Calculated properties

With HSE06 hybrid DFT, we obtain for Zr on the Lu site (site 2 of 2) in Lu2ZnO4 (space group C2/m) (1 in 8) a theoretical maximum bandgap in the neighbourhood of the Fermi energy of 2.483 eV, a theoretical occupied-unoccupied gap of 0.917 eV, a net spin magnetic moment per cell of 1 Bohr magnetons and a largest local magnetic moment (spin contribution) of 0.070 Bohr magnetons. In experiments on undoped WO3 (phase not stated), the band gap is 2.7 eV (indirect, approximate). With sX-LDA, we obtain for Se substituting for W in WO3 (space group P4/nmm) (1 in 8) a theoretical maximum bandgap in the neighbourhood of the Fermi energy of 2.287 eV and a theoretical occupied-unoccupied gap of 2.287 eV. Calculations on a 2D sheet of In2Te3 with r2SCAN meta-GGA yield a theoretical maximum bandgap in the neighbourhood of the Fermi energy of 1.113 eV and a theoretical occupied-unoccupied gap of 1.113 eV. Calculations on Au on the Nb site in monoclinic AlNbO4 (1 in 6) with HSE06 hybrid DFT yield a theoretical maximum bandgap in the neighbourhood of the Fermi energy of 2.596 eV and a theoretical occupied-unoccupied gap of 2.596 eV. With HISS, we obtain for NbBr2I2 (space group Immm) a theoretical maximum bandgap in the neighbourhood of the Fermi energy of 2.105 eV and a theoretical occupied-unoccupied gap of 2.105 eV. Calculations on a neutral Rb vacancy in RbNaZnS2 (space group C2/c) (30-atom cell) with HSE06 hybrid DFT (remark: doubtful: a hybrid seldom loses a moment, so this one has probably kept a false state from its start) yield a theoretical maximum bandgap in the neighbourhood of the Fermi energy of 3.474 eV, a theoretical occupied-unoccupied gap of 0.000 eV, a net spin magnetic moment per cell of 0.000 Bohr magnetons and a largest local magnetic moment (spin contribution) of 0.000 Bohr magnetons. With HSE06 hybrid DFT, we obtain for S on the Cl site in Cs2TiF4Cl2 (space group C2/m) (1 in 8) (remark: doubtful) a theoretical maximum bandgap in the neighbourhood of the Fermi energy of 2.076 eV. Calculations on Se on the Br site in RbBrCl2 (space group P6_3/mmc) (1 in 8) with HSE06 hybrid DFT (remark: doubtful) yield a theoretical maximum bandgap in the neighbourhood of the Fermi energy of 1.575 eV. Experimentally, undoped GaP (sphalerite, F-43m) has a band gap of 2.24 eV (298 K). With DFT (PBEsol), we obtain for Be on the Ga site in zinc-blende GaP (space group F-43m) (1 in 16) a theoretical maximum bandgap in the neighbourhood of the Fermi energy of 1.429 eV and a theoretical occupied-unoccupied gap of 0.000 eV. With PBEsol0, we obtain for CdZn2S2Se (space group P6_3mc) a theoretical maximum bandgap in the neighbourhood of the Fermi energy of 2.982 eV and a theoretical occupied-unoccupied gap of 2.982 eV. Calculations on Co substituting for B in Tl3BS3 (space group P21/m) (1 in 4) with HSE06 hybrid DFT yield a theoretical maximum bandgap in the neighbourhood of the Fermi energy of 1.286 eV, a theoretical occupied-unoccupied gap of 1.286 eV, a net spin magnetic moment per cell of 4 Bohr magnetons and a largest local magnetic moment (spin contribution) of 2.607 Bohr magnetons. With B3LYP, we obtain for a neutral Se vacancy in Sr4GeSeI2 (space group P2/m) (32-atom cell) a theoretical maximum bandgap in the neighbourhood of the Fermi energy of 1.228 eV and a theoretical occupied-unoccupied gap of 1.228 eV. With GW (G₀W₀@PBEsol), we obtain for Na2GeO3 (space group Cm) a theoretical maximum bandgap in the neighbourhood of the Fermi energy of 5.552 eV and a theoretical occupied-unoccupied gap of 5.552 eV. Calculations on P on the As site in Na3AlAs2 (space group Ibam) (1 in 16) with HSE06 hybrid DFT yield a theoretical maximum bandgap in the neighbourhood of the Fermi energy of 1.657 eV and a theoretical occupied-unoccupied gap of 1.657 eV. Measurements on Zn2PN3 (Cmc21) find an optical gap of 3.7 eV (at an unstated temperature, by diffuse reflectance spectroscopy, on a powder). Calculations on wurtzite-derived Zn2PN3 with GAM yield a theoretical maximum bandgap in the neighbourhood of the Fermi energy of 3.075 eV and a theoretical occupied-unoccupied gap of 3.075 eV. With DFT (PBEsol), we obtain for a neutral N vacancy (site 1 of 6) in Sc3In2GaN6 (space group Amm2) (24-atom cell) a theoretical maximum bandgap in the neighbourhood of the Fermi energy of 0.496 eV and a theoretical occupied-unoccupied gap of 0.000 eV. With r2SCAN+rVV10, we obtain for S on the F site in LuF3 (space group Pm-3m) (1 in 24) a theoretical maximum bandgap in the neighbourhood of the Fermi energy of 3.581 eV and a theoretical occupied-unoccupied gap of 1.594 eV. With HSE06 hybrid DFT, we obtain for a neutral F vacancy (site 2 of 3) in CsY2F7 (space group Cmmm) (40-atom cell) a theoretical maximum bandgap in the neighbourhood of the Fermi energy of 5.759 eV, a theoretical occupied-unoccupied gap of 1.550 eV, a net spin magnetic moment per cell of 1 Bohr magnetons and a largest local magnetic moment (spin contribution) of 0.051 Bohr magnetons. With r2SCAN+D3(BJ)-ATM, we obtain for Zn on the Cd site in Cd2HgS2Te (space group I-4m2) (1 in 10) a theoretical maximum bandgap in the neighbourhood of the Fermi energy of 0.563 eV and a theoretical occupied-unoccupied gap of 0.563 eV. As measured, undoped Cu2CdSnS4 (tetragonal, I-42m) has a band gap of 1.39 eV. With DFT (PBEsol), we obtain for Hg on the Cd site in wurtz-stannite Cu2CdSnS4 (1 in 4) (remark: doubtful: the result may have an error that comes from the set-up or the analysis) a theoretical maximum bandgap in the neighbourhood of the Fermi energy of 0.206 eV. Calculations on P on the Ge site in SnGeSi (space group I-4m2) (1 in 10) with HSE06 hybrid DFT yield a theoretical maximum bandgap in the neighbourhood of the Fermi energy of 0.393 eV and a theoretical occupied-unoccupied gap of 0.000 eV. Calculations on BeZnTe2 (space group P3m1) with r2SCAN meta-GGA yield a theoretical maximum bandgap in the neighbourhood of the Fermi energy of 2.142 eV and a theoretical occupied-unoccupied gap of 2.142 eV. With HISS, we obtain for a neutral Se vacancy (next to 1 Cd, 2 Mg and 1 Zn) in Mg2CdZnSe4 (space group Cm) (32-atom cell) a theoretical maximum bandgap in the neighbourhood of the Fermi energy of 2.128 eV and a theoretical occupied-unoccupied gap of 2.128 eV. With HSE06 hybrid DFT, we obtain for Zr substituting for Fe in rhombohedral BiFeO3 (space group R3c) (1 in 8) a theoretical maximum bandgap in the neighbourhood of the Fermi energy of 1.434 eV, a theoretical occupied-unoccupied gap of 0.835 eV, a net spin magnetic moment per cell of 4 Bohr magnetons and a largest local magnetic moment (spin contribution) of 4.086 Bohr magnetons. With AM05, we obtain for Cd3Hg2ZnS6 (space group P3m1) a theoretical maximum bandgap in the neighbourhood of the Fermi energy of 0.349 eV and a theoretical occupied-unoccupied gap of 0.349 eV. With HISS, we obtain for Bi3SbS3Te3 (space group Cm) a theoretical maximum bandgap in the neighbourhood of the Fermi energy of 0.868 eV and a theoretical occupied-unoccupied gap of 0.868 eV. Calculations on Ag on the Mg site in Mg2CdZn2Te5 (space group I-4m2) (1 in 10) with HSE06 hybrid DFT yield a theoretical maximum bandgap in the neighbourhood of the Fermi energy of 2.095 eV and a theoretical occupied-unoccupied gap of 0.000 eV. When undoped Tl2Au4S3 (phase not stated) is measured, the band gap is 1.63 eV (direct). With DFT-LDA, we obtain for a neutral Tl vacancy in Tl2Au4S3 (space group Pmmn) (36-atom cell) a theoretical maximum bandgap in the neighbourhood of the Fermi energy of 1.153 eV and a theoretical occupied-unoccupied gap of 0.000 eV. With DFT (PBEsol), we obtain for S on the O site (site 4 of 6) in TaNbO5 (space group P2/m) (1 in 20) a theoretical maximum bandgap in the neighbourhood of the Fermi energy of 1.462 eV and a theoretical occupied-unoccupied gap of 1.462 eV. As measured, AgCNS (C2/c) has a band gap of 3.4 eV (powder, nanostructure, diffuse reflectance). Calculations on orthorhombic AgCNS (space group Pnnm) with r2SCAN meta-GGA yield a theoretical maximum bandgap in the neighbourhood of the Fermi energy of 2.631 eV and a theoretical occupied-unoccupied gap of 2.631 eV. Calculations on Sr2CaMoN4 (space group Pmn2_1) with DFT-LDA yield a theoretical maximum bandgap in the neighbourhood of the Fermi energy of 2.074 eV and a theoretical occupied-unoccupied gap of 2.074 eV. Calculations on a neutral Ga vacancy (next to 1 In and 3 Se) in InGa2TeSe2 (space group P3m1) (48-atom cell) with HSE06+D3(BJ) (remark: doubtful: the moment doesn't fit the electron count, so bands are partly filled on this k-mesh) yield a theoretical maximum bandgap in the neighbourhood of the Fermi energy of 0.693 eV, a theoretical occupied-unoccupied gap of 0.022 eV, a net spin magnetic moment per cell of 0.861 Bohr magnetons and a largest local magnetic moment (spin contribution) of 0.076 Bohr magnetons.